Simulation summary

| Formula | Space group | Case | expt. | Functional | Remark | Result |
|---|---|---|---|---|---|---|
| Ag2GeS2Se | Cmc2_1, #36 | - | - | r²SCAN | - | bulk modulus B 55 GPa |
| CuMnNiO4 | Imma, #74 | - | - | r2SCAN+U | - | frequency of the softest optical mode at the Brillouin-zone center 89 cm⁻¹ |
| GdPt3 | Pm-3m, #221 | - | - | r²SCAN | - | bulk modulus B 181 GPa |
| Au4BaGa4 | P4_2/nmc, #137 | - | - | r²SCAN | - | E_f -0.47 eV/atom |
| La3O7W | Pnma, #62 | - | - | HSE06 | - | static dielectric constant κ 26.1 |
| Na2MgSnTe4 | C2 | - | - | r2SCAN+rVV10 | - | bulk modulus B 17 GPa |
| Sc3Se4 | C2/m, #12 | - | - | r2SCAN+rVV10 | - | net magnetization 0.00 μB/atom |
| Y9Al5S21 | R3 | - | - | r²SCAN | - | absolute ratio of negative- to positive-Grüneisen mode contributions to thermal expansion at 300 K, calculated with r²SCAN 0.00 %; α_V/3 at 300 K (r2SCAN, full QHA) 10.7 ppm/°C |
| B2Cu2SSe3 | C2, #5 | - | - | HSE06 | - | theoretical lowest direct bandgap 2.36 eV; theoretical energy gap including spin-orbit interaction 2.34 eV |
| Ca4O5Sr | C2/m, #12 | - | - | r2SCANh | - | ε_inf 3.39; frequency of the softest optical mode at the Brillouin-zone center 133 cm⁻¹; wavenumber of the highest vibrational mode at the Brillouin zone center with TO–LO splitting 562 cm⁻¹ |
| Hg3CdSe4 | Pmn21 | - | - | Boltzmann equation in r2SCAN+rVV10 | - | mean relative spectral width of the phonon modes at 300 K from Boltzmann transport theory at the r²SCAN level 13.41 % |
| Ho2C2Te | C2/c | temperature: 300, mass of: Ho, mass: 232.0 | - | Boltzmann equation in r2SCAN, with Ho's mass set to 232 | without scattering by electrons; metallic, and in good metals electrons carry most of the heat; the lattice part leaves out scattering by electrons, so may be too high | r2SCAN Boltzmann-transport lattice thermal conductivity κ_lat at 300 K, averaged over x, y and z, with the mass of one element artificially changed 1.80 W/m-K; maximum directional κ_L at 300 K from the r2SCAN phonon Boltzmann transport equation with one element's mass modified 2.05 W/m-K; minimum over directions of the lattice thermal conductivity κ_l at 300 K from r2SCAN Boltzmann transport with mass substitution on one element 1.52 W/m-K; ratio of maximum to minimum directional lattice thermal conductivity at 300 K from the Boltzmann transport equation with r2SCAN and an altered atomic mass for one element 1.35; mean phonon thermal conductivity of the isotopically pure crystal at 300 K from the Boltzmann transport equation in r2SCAN, with the mass of one element altered 1.82 W/m-K; lattice thermal conductivity along the a axis at 300 K from the Boltzmann transport equation in r2SCAN with the atomic mass of one element changed 1.94 W/m-K |
| Ba3O4Zn | Pnma, #62 | - | - | HSE06 | - | net magnetization 0.00 μB/atom |
| MgSc2Zn3 | P-3m1, #164 | (01-18) facet | - | r²SCAN | - | vacuum work function 3.62 eV |
| LaRhTeO6 | P-31c | temperature: 600, carriers: electrons, doping: 19 | - | r²SCAN | - | second-best-axis μ_n at 600 K computed with AMSET 1 cm²/Vs; POP share of the total electron scattering rate at 600 K (pure crystal) 88 %; inverse electron lifetime due to polar phonons in the impurity-free crystal at 600 K 655.0 per ps; AMSET carrier mobility at an n-type doping level of 10¹⁹ cm⁻³ and T = 600 K 0.0 cm²/Vs; σ (AMSET, n_e = 10¹⁹ cm⁻³, T = 600 K) 1 S/cm; peak n-type thermoelectric power factor S²σ at 600 K along the most favorable axis, from AMSET 2.5 μW/(cm K²) |
| CaCu2O8V2 | P-1, #2 | temperature: 300 | - | Boltzmann equation in r2SCAN+U | without scattering by spins | average lattice thermal conductivity at 300 K from the Boltzmann transport equation with r2SCAN+U 1.90 W/m-K; lowest directional κ_L at 300 K (r²SCAN+U) 1.52 W/m-K; r2SCAN+U anisotropy ratio (max/min) of the lattice thermal conductivity at 300 K 1.56 |
| Al6Fe5 | Immm, #71 | - | - | r2SCAN+DMFT at 600 K with a fixed double counting, paramagnetic, with an assumed rate for phonons | - | electrical resistivity at 600 K from dynamical mean-field theory 139 μΩ·cm; DMFT thermopower in the paramagnetic state at 600 K -12 μV K⁻¹ |
| yttrium gallium garnet (YGG) | - | - | optical gap 5.5 eV (295 K, absorption onset) | HSE06 | - | theoretical energy band gap 5.35 eV |
| K2NiF4-type CoO4Sr2 | - | - | - | r²SCAN | - | volume-normalized absorption cross-section of a small spherical particle in water, averaged over λ = 400–700 nm 27.4 μm² per μm³ |
| As4Hg2SiSn | I-4, #82 | (121) facet | - | r²SCAN | - | surface energy σ 0.52 J/m² |
| W7Zr | P4/mmm, #123 | (001) facet | - | r2SCAN+rVV10 | - | surface energy σ 3.90 J/m² |
| vanadyl molybdate | P4/n, #85 | - | - | r2SCAN+U+rVV10 | - | shear modulus μ 37 GPa; Young's modulus 83 GPa |
| Mg4Se5Zn | R3m, #160 | - | - | Meep, on r2SCAN with the gap of HSE06 | - | efficiency η of a metalens zone (λ = 633 nm) 39.7 % |
| FeGeNi6 | Fm-3m, #225 | - | - | r²SCAN | - | volume 11.0 Å3/atom |
| pyrite-type ZnSe2 | Pa-3 | - | - | Slack's formula on r2SCAN+rVV10's elastic constants | - | phonon thermal conductivity at T = 300 K (Slack model) 2.9 W/m-K |
| IPdTe | P4_2/mmc, #131 | - | - | r2SCAN+rVV10 | - | theoretical energy band gap 0.00 eV |
| CrB-type vanadium monoboride | - | - | - | r²SCAN | - | electrical resistivity of a square nanowire 8 nm wide at 300 K (r2SCAN, with any SOC correction) 22.4 μΩ·cm; Drude relaxation time at 300 K (r2SCAN, with any spin-orbit correction) 28.1 fs; r2SCAN Ziman electron-phonon resistivity at 77 K, SOC-corrected where applicable 0.36 μΩ·cm; ħω_p (r2SCAN, incl. any SOC correction) 4.15 eV; relative increase in electron-phonon resistivity with temperature at 300 K in r²SCAN (spin-orbit correction included, if any) 0.494 % per K; resistivity along the most resistive direction divided by that along the least resistive (r²SCAN, any spin-orbit correction included) 1.53 |
| PPdSc | Pnma, #62 | - | - | r²SCAN | - | maximum phonon frequency ω_max at the Gamma point (no NAC) 349 cm⁻¹; lowest optical phonon frequency 78 cm⁻¹; root mean square phonon frequency ω_rms 221.7 cm⁻¹ |
| O3Sn2Sr | Pcca, #54 | - | - | r2SCAN+rVV10 | - | net magnetization 0.00 μB/atom |
| HfPd6Ta | P4/mmm, #123 | gap: HSE06, wavelength: 365, period: 100, width: 30, height: 150 | - | PBEsol, with independent particles | - | film refractive index at 365 nm 3.70; k (film, λ = 365 nm) 3.81 |
| ScNi4In | F-43m | - | - | r2SCAN+rVV10, with independent particles | - | k (film, λ = 193 nm) 1.89; film refractive index at 193 nm 1.01; film thickness required to reach an optical density of 3 at 193 nm 60 nm |
| MgSe3Zn2 | Imm2, #44 | - | - | r2SCAN's bands fitted to HSE06's (with spin-orbit coupling) | - | HSE06 band gap of the underlying bands, including spin–orbit coupling 2.69 eV |